B3 BeSe (+3% biaxial strain in the (001) plane, other dimensions held) was studied in HSE06, where its theoretical smallest direct gap equals 4.815 eV. As measured, unstrained BeSe (zincblende, F-43m) has a smallest direct gap of 5.5 eV (direct gap at zone centre).
ZrNbW2N2 [Amm2] was studied in r2SCAN, where its volume equals 13.5 Å³ per atom.
Within N12, Tl2LiYI6 [Fm-3m] is found to have a formation energy of -0.94 eV per atom.
chalcopyrite AgAlSe2 was studied in r2SCAN, where its volume equals 24.6 Å³ per atom. Experiment gives it a volume of 23.83 Å³/atom (diffraction).